Cd3Hg2S4Se (space group #160)
functional: Stillinger-Weber (force field)
remark: without LO-TO splitting
highest-frequency Γ mode without LO–TO splitting: 374 cm^-1

Ir2O8RuV (space group #35)
functional: CHGNet 0.3.0 (machine-learned potential)
remark: without LO-TO splitting
highest-frequency Γ mode without LO–TO splitting: 613 cm^-1

CdZnSSe (space group P3m1), -2.4% uniaxial strain along [0001]
functional: Stillinger-Weber (force field)
remark: without LO-TO splitting
highest-frequency Γ mode without LO–TO splitting: 427 cm^-1

HgZnSe2 (space group R3m), -1% biaxial strain in the (0001) plane
functional: Stillinger-Weber (force field)
remark: without LO-TO splitting
highest-frequency Γ mode without LO–TO splitting: 320 cm^-1

MgAgAs-type GePtTi, -0.5% (111) biaxial strain
functional: DFT-PBE
remark: without LO-TO splitting
highest-frequency Γ mode without LO–TO splitting: 241 cm^-1

Mo2Se3Te (space group P3m1), +1.2% biaxial strain in the (0001) plane
functional: PBE+D3(BJ)
remark: without LO-TO splitting
highest-frequency Γ mode without LO–TO splitting: 339 cm^-1

tetragonal HfO2, -2% (001) biaxial strain
functional: DFT-PBEsol
remark: without LO-TO splitting
highest-frequency Γ mode without LO–TO splitting: 717 cm^-1
measured: unstrained HfO2 (P21/c): highest zone-centre phonon 773 cm⁻¹ (Raman scattering)

L12 Au3Ni (space group #221), at 6 GPa
functional: DFT-PBE
remark: without LO-TO splitting
highest-frequency Γ mode without LO–TO splitting: 178 cm^-1